First-principles data

PET-OMat-S (machine-learned potential) gives In₇AlN₇As [Pm] an atomic volume of 16.7 A^3/atom.

DFT-PBE gives In₂NAs [R3m] (-3% isotropic strain within the (112̄0) plane) a strain component in the direction normal to (112̄0) of 2.919 %.

PET-OMat-S (machine-learned potential) gives ordered PbS₀.₅Te₀.₅ [C2/m] a formation energy of -0.45 eV/atom.

DFT-PBEsol predicts that ordered NiSi₀.₂₅Ge₀.₇₅ [Pm] (+2% axial strain in the [010] direction) has an atomic volume of 12.8 A^3/atom.

PET-OMAD-S (machine-learned potential) predicts that P₂TeO₈ [Pnnm] (under biaxial strain of +4.5% in the (001) plane, other dimensions fixed) has an E(ε) − E(0) of 11.54 meV atom⁻¹ and a mean biaxial stress (tension positive) of 3.295 GPa.

PET-OMat-S (machine-learned potential) gives Fe₂Co₃Ni₃ [P4̄m2] a lowest optical phonon frequency at Γ (imaginary shown as negative) of 156.9 cm⁻¹.

Experimentally, W0.5Mo0.5SSe (alloy, P63/mmc) has an optical gap of 1.74 eV (nanostructure, UV-Vis absorbance). HSE06@PBE gives ordered W₀.₅Mo₀.₅SSe [P6̄m2] (-3.6% isotropic strain within the (0001) plane) a calculated energy band gap of 1.38 eV.

DFT-PBEsol predicts that ordered Ga₀.₅Al₀.₅N [P3m1] has a lowest optical phonon frequency at Γ (imaginary shown as negative) of 181.3 cm⁻¹.